DFT results

[DFT (PBEsol)] Mg12B23C [C2], intermediate pair configuration: density of states within about 0.4 eV of the Fermi level = 0.214 states/eV per atom
[DFT (r2SCAN)] Sn4CuNiCa2 [Amm2], (110) surface, 7.8 Å thick film: work function = 3.9 eV
[DFT (r2SCAN)] rhombohedral lanthanum iron oxide: density of states within about 0.4 eV of the Fermi level = 0.188 states/eV per atom, spin polarisation near the Fermi level = -29.57 %, largest spin moment on one atom = 4.040 μB [measured: LaFeO3 (orthorhombic perovskite, Pnma): ordered moment 4.6 μB (for Fe)]
[DFT-LDA] HfTlS2Cl [P2_1/m] (remark: doubtful: it includes the strain energy of another functional's geometry): formation energy = -1.4 eV/atom